DFT results

When an ultrathin sheet of In₃GaTe₂SeS is calculated with hybrid DFT (HSE06), the calculated bandgap energy is 2.03 eV.
We ran DFT (r2SCAN) on the (100) surface of YMnAl [P4/nmm, #129] (8.4 Å thin film) and found that its calculated bandgap energy is 0.00 eV.
We ran DFT (r2SCAN) on the (001) surface of CoFe [P2/c] (5.7 Å film) and found that its calculated bandgap energy is 0.00 eV. In the lab, bulk CoFe (phase not stated) shows a band gap of 0 eV (metallic, no gap).
When the (001) surface of GeSiO₄ [P2₁, #4] (14.1 Å thin film) is calculated with HSE06@PBE, the calculated bandgap energy is 4.84 eV.
When the (112̄0) surface of Ga₂CO [R3m, #160] (9.9 Å thin film) is calculated with DFT (r2SCAN) (remark: doubtful: the cells may differ in a second way, such as a distortion that only some of them made, so their differences needn't come from the stated change), the calculated bandgap energy is 0.21 eV.
We ran hybrid DFT (HSE06) on titanium orthosilicate [F4̄3m, #216] and found that its calculated bandgap energy is 5.87 eV.
We ran DFT (r2SCAN) on zirconia [P4₂/nmc, #137] and found that its calculated bandgap energy is 4.60 eV. Measurements on ZrO2 (P42/nmc) find a band gap of 5.8 eV (tetragonal).
We ran DFT-PBE on Fe₂Pt₃Ni [P2/m, #10] and found that its calculated bandgap energy is 0.00 eV.
When Sr₃AlN₃ [P6₃/m, #176] is calculated with B3LYP, the calculated bandgap energy is 1.93 eV.
We ran optB88-vdW on zincblende SiGe [F4̄3m, #216] and found that its calculated bandgap energy is 0.68 eV. Measurements on Si0.5Ge0.5 (alloy, amorphous) find an optical gap of 1.43 eV (film, hydrogenated a-Si,Ge:H, about 50 at.% Ge, magnetron sputtered, Tauc plot).
We ran DFT (LDA) on the (11-20) surface of InSc2N3 [P3m1] (5.2 Å film) and found that its calculated bandgap energy is 0.97 eV.
We ran HSE06@PBE on Li₂Ga₂S₃O [Pc, #7] and found that its calculated bandgap energy is 4.09 eV.
When BaSnZr2O6 [Pmm2] is calculated with DFT (r2SCAN), the calculated bandgap energy is 3.16 eV.
When lanthanum scandate [C2/m, #12] is calculated with DFT (r2SCAN), the calculated bandgap energy is 3.72 eV. In the lab, LaScO3 (Pnma) shows a band gap of 6.0 eV (onset of optical conductivity).
When CdZn₂S₃ [I4̄m2, #119] is calculated with hybrid DFT (HSE06), the calculated bandgap energy is 2.67 eV.
When the (110) surface of Au₂PbP₂ [Cmcm, #63] (9.5 Å thin film) is calculated with DFT-PBE, the calculated bandgap energy is 0.00 eV.
We ran HSE06@PBE on the (112̄0) surface of YNaOS [P3m1, #156] (8.5 Å thin film) and found that its calculated bandgap energy is 3.93 eV.
We ran PBEsol0 on BaSrTi2O6 [R3m] and found that its calculated bandgap energy is 4.51 eV. Experimentally, Ba0.5Sr0.5TiO3 (alloy, Pm-3m) has an optical gap of 3.2 eV (film, spin-coated at 8000 rpm on Si, annealed at 850 C, Tauc plot from reflectance).
When the (101̄0) surface of NiAs-type chromium monotelluride (10.5 Å thin film) is calculated with DFT-PBEsol, the calculated bandgap energy is 0.00 eV. Measurements on bulk CrTe (B8_1 (NiAs type), P63/mmc) find a band gap of 0 eV (metallic, no gap).
We ran RPBE on a (100)-oriented film of titanium dioxide (ca. 9 Å thick, outermost oxygen exchanged for sulfur) and found that its calculated bandgap energy is 0.23 eV.
When the (0001) surface of alpha2-trititanium aluminide (9.2 Å thin film) is calculated with hybrid DFT (HSE06), the calculated bandgap energy is 0.00 eV. When bulk Ti3Al (P63/mmc) is measured, the band gap is 0 eV (metallic, no gap).
We ran hybrid DFT (HSE06) on an ultrathin sheet of In₂SeS [Pm, #6] (1 monolayer) and found that its calculated bandgap energy is 2.59 eV.
When an ultrathin sheet of MnFeSSe [Pmm2, #25] (1 monolayer) is calculated with HSEsol, the calculated bandgap energy is 0.00 eV.
When Ga₅N₂As₃ [C2, #5] is calculated with PBEsol+D3(BJ), the calculated bandgap energy is 0.21 eV.